First-principles data

- InAl4Sb5 (space group I-4), (100) facet, t_film = 14.8 Å: DFT-PBEsol calculated direct gap Eg,dir 0.361 eV
- Ga3AlN4 (space group R3m), (11-20) facet, t_film = 7.9 Å: DFT-PBEsol calculated direct gap Eg,dir 1.694 eV [expt.: Ga3AlN4 (alloy, P63mc): band gap = 3.95 eV (film, 106 nm, 300 K, spectroscopic ellipsometry)]
- NbOBr2 (space group C2): HISS calculated direct gap Eg,dir 2.507 eV
- HfTeHI (space group R3m): HISS+SOC calculated direct gap Eg,dir 2.613 eV, direction-averaged hole mass mh (harmonic mean) 0.500 m_e
- InGa4As3Sb2 (space group R3m), (11-20) facet, t_film = 8.4 Å: hybrid DFT (HSE06) calculated direct gap Eg,dir 1.588 eV
- Pb3TeO4I2 (space group Amm2): DFT (r2SCAN) calculated direct gap Eg,dir 2.529 eV
- KNaC2 (space group Pnma), (010) facet, t_film = 13.6 Å: r²SCAN+D3(BJ)-ATM calculated direct gap Eg,dir 4.125 eV
- barium chromate (space group I41/amd), (100) facet, t_film = 11.7 Å: DFT-PBEsol calculated direct gap Eg,dir 2.611 eV [expt.: bulk BaCrO4 (Pnma): band gap = 2.63 eV]
- CdZnS2 (space group Pmc21), (110) surface, 10.2 Å film: hybrid DFT (HSE06) calculated direct gap Eg,dir 2.810 eV
- LiN3 (space group R-3m), (11-20) surface, 8.1 Å film: GW (G0W0 from r²SCAN) (remark: doubtful) calculated direct gap Eg,dir 7.806 eV
- InAl2NP2 (space group Imm2), (100) facet, t_film = 3.8 Å: HSE12s calculated direct gap Eg,dir 3.499 eV
- CdZn4S5 (space group Imm2), (100) facet, t_film = 5.8 Å: DFT (LDA) calculated direct gap Eg,dir 2.126 eV [expt.: CdZn4S5 (alloy, F-43m): band gap = 3.25 eV (film, 190 nm, optical absorption)]
- Li2SrGeS4 (space group I-42m), (100) facet, t_film = 9.8 Å: hybrid DFT (HSE06) calculated direct gap Eg,dir 3.550 eV [expt.: bulk Li2SrGeS4 (I-42m): band gap = 3.75 eV (powder, optical absorption edge)]
- Tl2ZnSnSe4 (space group I-42m), (100) facet, t_film = 4.0 Å: hybrid DFT (HSE06) calculated direct gap Eg,dir 1.598 eV
- MgAg2SiSSe3 (space group Cm), (010) facet, t_film = 8.1 Å: hybrid DFT (HSE06) calculated direct gap Eg,dir 2.471 eV
- Cd3ZnS3Te (space group P3m1), (11-20) facet, t_film = 4.1 Å: hybrid DFT (HSE06) calculated direct gap Eg,dir 3.411 eV